compound; space group; case; functional; result; measured
KLaCuH5; Ama2; -; DFT (r2SCAN); "theoretical direct band gap 2.01 eV; theoretical band gap in the presence of spin-orbit coupling 1.79 eV"; -
SnAl3In4Zn2MgSbN12; P1; -; r²SCAN+rVV10; theoretical direct band gap 1.02 eV; -
ordered In0.5Ga0.5As; Pmn21; -; hybrid DFT (HSE06); "theoretical direct band gap 0.69 eV; theoretical band gap in the presence of spin-orbit coupling 0.62 eV"; "In0.5Ga0.5As (alloy): band gap 0.8 eV (polycrystal, 100 K, direct, n = 5e16 to 2.5e18 cm-3, photoconductivity); In0.5Ga0.5As (alloy, F-43m): band gap 0.72 eV (polycrystal, 300 K, direct, n = 5e16 to 2.5e18 cm-3, photoconductivity)"
half-Heusler SnPtTi; F-43m; -; hybrid DFT (HSE06); theoretical direct band gap 2.21 eV; -
SnO2; Pbcn; -; hybrid DFT (HSE06); theoretical direct band gap 3.11 eV; SnO2 (P42/mnm): band gap 3.6 eV (bulk)
Al3LiSiB2O10; P21; -; hybrid DFT (HSE06); theoretical direct band gap 8.67 eV; -
delafossite copper gallium oxide; -; -; HSEsol; "theoretical direct band gap 3.92 eV; theoretical band gap in the presence of spin-orbit coupling 2.55 eV; mass density 6.43 g/cm³; energy relative to the most stable decomposition products -29 meV/atom"; "band gap 2.55 eV (powder, optical absorption), density 6.034 g/cm³ (X-ray); CuGaO2 (Pna21): band gap 1.47 eV (powder, diffuse reflectance absorption edge)"
Al3Ga3Au4Ag2O12; C2/m; non-spin-polarized; hybrid DFT (HSE06); theoretical direct band gap 1.98 eV; -
Mg8Ga11Sn8As27; I-4; -; DFT (r2SCAN); "theoretical direct band gap 0.18 eV; theoretical band gap in the presence of spin-orbit coupling 0.10 eV"; -
Sc2MnO4; Cmcm; -; r²SCAN+U; theoretical direct band gap 2.55 eV; -
Na3GaH2P2O9; C2/m; -; hybrid DFT (HSE06); theoretical direct band gap 6.11 eV; -
Ta2Hf2Ba2RbCsO12; Amm2; -; hybrid DFT (HSE06); theoretical direct band gap 3.46 eV; -